Simulation summary

MnGaSn in I4mm / DFT (r2SCAN) / lattice constant a: 3.519 Å / lattice constant c: 8.941 Å / density: 7.301 g/cm³ / mean distance to the nearest neighbour: 2.826 Å / shortest distance from Ga to its first shell of neighbours: 2.811 Å / longest distance from Ga to its first shell of neighbours: 2.967 Å
V₂MoO₈ in Cmm2, under uniaxial strain of -2% in the [001] direction / DFT (r2SCAN) / lattice constant a: 3.651 Å / lattice constant b: 19.19 Å / lattice constant c: 4.062 Å / density: 3.803 g/cm³ / mean distance to the nearest neighbour: 1.721 Å / shortest distance from V to its first shell of neighbours: 1.583 Å [experimental value: V2MoO8 (Cmm2): a = 3.62, b = 19.4, c = 4.13 Å (diffraction, on the paper's own axes)]
NbZr₂Zn₃ in P4/mmm / DFT (r2SCAN) / lattice constant a: 3.413 Å / lattice constant c: 9.036 Å / density: 7.440 g/cm³ / mean distance to the nearest neighbour: 2.812 Å / mean distance from Nb to its 8 nearest neighbours: 2.773 Å
CaAuLi in Imm2 / DFT (r2SCAN) / lattice constant a: 4.504 Å / lattice constant b: 7.509 Å / lattice constant c: 7.769 Å / density: 6.168 g/cm³ / mean distance to the nearest neighbour: 2.803 Å / shortest distance from Li to its first shell of neighbours: 2.622 Å
Zr2SSe2Te in Pm, +0.8% uniaxial strain along [001] / r2SCAN+D3(BJ) / lattice constant a: 6.384 Å / lattice constant b: 3.800 Å / lattice constant c: 6.634 Å / density: 5.159 g/cm³ / mean distance to the nearest neighbour: 2.661 Å / shortest distance from Se to its first shell of neighbours: 2.672 Å
VPt₃ in Pm3̄m / DFT (r2SCAN) / lattice constant a: 3.899 Å / density: 17.83 g/cm³ / mean distance to the nearest neighbour: 2.757 Å [experimental value: a = 3.87 Å (diffraction)]
Hg₄MgSe₄Te in Imm2 / DFT (r2SCAN) / lattice constant a: 4.423 Å / lattice constant b: 4.423 Å / lattice constant c: 30.84 Å / density: 6.991 g/cm³ / mean distance to the nearest neighbour: 2.671 Å
Nb₂Mo in P4/mmm / DFT (r2SCAN) / lattice constant a: 3.234 Å / lattice constant c: 9.811 Å / density: 9.120 g/cm³ / mean distance to the nearest neighbour: 2.792 Å / mean distance from Nb to its 8 nearest neighbours: 2.824 Å
half-Heusler LiZnAs in F-43m, at 4.5 GPa / DFT (r2SCAN) / lattice constant a: 5.779 Å / density: 5.067 g/cm³ / mean distance to the nearest neighbour: 2.502 Å / shortest distance from Li to its first shell of neighbours: 2.502 Å / longest distance from Li to its first shell of neighbours: 2.502 Å / change in volume: -6.294 % [experimental value: LiZnAs (F-43m) at ambient pressure: a = 5.94 Å (powder); LiZnAs (zincblende, F-43m) at ambient pressure: density = 4.58 g/cm³]
α-CuInSe₂ / DFT (r2SCAN) / lattice constant a: 5.804 Å / lattice constant c: 11.67 Å / density: 5.681 g/cm³ / mean distance to the nearest neighbour: 2.472 Å / shortest distance from Cu to another atom: 2.423 Å [experimental value: a = 5.782, c = 11.564 Å (chalcopyrite), density = 5.77 g/cm³ (chalcopyrite)]
Zr₂V₃Mn in R3̄m / DFT (r2SCAN) / lattice constant a: 5.302 Å / lattice constant c: 11.72 Å / density: 6.814 g/cm³ / mean distance to the nearest neighbour: 2.610 Å
Ga₂AlP₂As in Cm, under uniaxial strain of -0.8% in the [100] direction / DFT (r2SCAN) / lattice constant a: 20.15 Å / lattice constant b: 3.922 Å / lattice constant c: 6.766 Å / density: 3.988 g/cm³ / mean distance to the nearest neighbour: 2.375 Å / shortest distance from Al to its first shell of neighbours: 2.363 Å